Simulation summary

MnP-type tungsten phosphide (Pnma) (applied [001]–[100] shear of +3.6%) was studied in SCAN+rVV10, where its density of states N(E) averaged over approximately EF ± 0.2 eV equals 0.358 states/eV per atom.
orthorhombic La₃SiN (Cmcm) was studied in DFT (r2SCAN), where its density of states N(E) averaged over approximately EF ± 0.2 eV equals 0.880 states/eV per atom.
tetragonal U₂Rh₂Sn (P4/mbm) (+3% equibiaxial strain in (001)) was studied in DFT (r2SCAN), where its density of states N(E) averaged over approximately EF ± 0.2 eV equals 1.249 states/eV per atom, its spin polarization near the Fermi level equals 47.37 % and its largest on-site spin moment equals 1.787 μ_B. Experiment gives unstrained U2Rh2Sn (P4/mbm) an ordered moment of 0.5 μB (single crystal, for U, single-crystal neutron diffraction).
rhombohedral WAu₄ (R3̄m) was studied in DFT (LDA), where its density of states N(E) averaged over approximately EF ± 0.2 eV equals 0.515 states/eV per atom.
Within PBEsol+SOC, tetragonal NbMo₂CrN₂ (P4mm) (+2% equibiaxial strain in (001)) is found to have a density of states N(E) averaged over approximately EF ± 0.2 eV of 0.428 states/eV per atom, a largest on-site spin moment of 2.156 μ_B and a magnitude of the largest atomic orbital magnetic moment of 0.044 μ_B.
tetragonal Ti₂CrAg (P4/mmm) was studied in DFT (PBEsol), where its density of states N(E) averaged over approximately EF ± 0.2 eV equals 0.914 states/eV per atom, its mean Fermi velocity ⟨vF⟩ equals 3.042 10⁵ m/s, its isotropic shear modulus μ (Hill approximation) equals 33.90 GPa, its aggregate Young's modulus Y (VRH) equals 94.12 GPa, its elastic constant C11 equals 232.7 GPa and its elastic constant C12 equals 95.49 GPa.
trigonal Zr₂O (P3̄m1) was studied in DFT (LDA), where its density of states N(E) averaged over approximately EF ± 0.2 eV equals 0.334 states/eV per atom and its mean Fermi velocity ⟨vF⟩ equals 4.528 10⁵ m/s.
Within r2SCAN+rVV10, trigonal PdCo₂PtSn₂ (P3m1) is found to have a density of states N(E) averaged over approximately EF ± 0.2 eV of 0.410 states/eV per atom, a spin polarization near the Fermi level of -30.44 % and a largest on-site spin moment of 1.749 μ_B.
Within DFT (r2SCAN), AlCo2 (Fd-3m) is found to have a density of states N(E) averaged over approximately EF ± 0.2 eV of 1.024 states/eV per atom, a spin polarization near the Fermi level of -53.22 % and a largest on-site spin moment of 1.753 μ_B.
trigonal In₃BN₂P₂ (P3m1) (-1.2% equibiaxial strain in (0001)) was studied in MS1, where its density of states N(E) averaged over approximately EF ± 0.2 eV equals 0.096 states/eV per atom, its strain energy equals 3.413 meV atom⁻¹ and its avg. in-plane stress (+ = tension) equals -2.286 GPa.
Within MS0, rhombohedral Zr₂GaB (R3̄m) (-1% equibiaxial strain in (112̄0)) is found to have a density of states N(E) averaged over approximately EF ± 0.2 eV of 0.425 states/eV per atom and a mean Fermi velocity ⟨vF⟩ of 5.132 10⁵ m/s.
tetragonal Nb₅Mn₄Rh (P4/mmm) was studied in SCAN+rVV10, where its density of states N(E) averaged over approximately EF ± 0.2 eV equals 0.651 states/eV per atom.
HfIr (P4/mmm) was studied in DFT (LDA), where its density of states N(E) averaged over approximately EF ± 0.2 eV equals 0.749 states/eV per atom, its mean Fermi velocity ⟨vF⟩ equals 5.324 10⁵ m/s, its isotropic shear modulus μ (Hill approximation) equals 69.11 GPa, its aggregate Young's modulus Y (VRH) equals 189.0 GPa, its elastic constant C11 equals 317.9 GPa and its elastic constant C12 equals 170.4 GPa.
rhombohedral Mn₄GaPb₃ (R3) was studied in mBEEF, where its density of states N(E) averaged over approximately EF ± 0.2 eV equals 0.636 states/eV per atom, its spin polarization near the Fermi level equals -37.42 % and its largest on-site spin moment equals 4.049 μ_B.
Within DFT (PBEsol), cubic calcium peroxide (CaO₂) (Fm3̄m) (remark: doubtful: a missing or small moment may come from starting with too little spin, or none) is found to have a density of states N(E) averaged over approximately EF ± 0.2 eV of 1.969 states/eV per atom, a mean Fermi velocity ⟨vF⟩ of 2.151 10⁵ m/s and an energy per atom referenced to the I4/mmm structure of 672.8 meV atom⁻¹.
Within DFT (r2SCAN), tetragonal Ta₂Rh₂In (I4/mmm) is found to have a density of states N(E) averaged over approximately EF ± 0.2 eV of 0.682 states/eV per atom.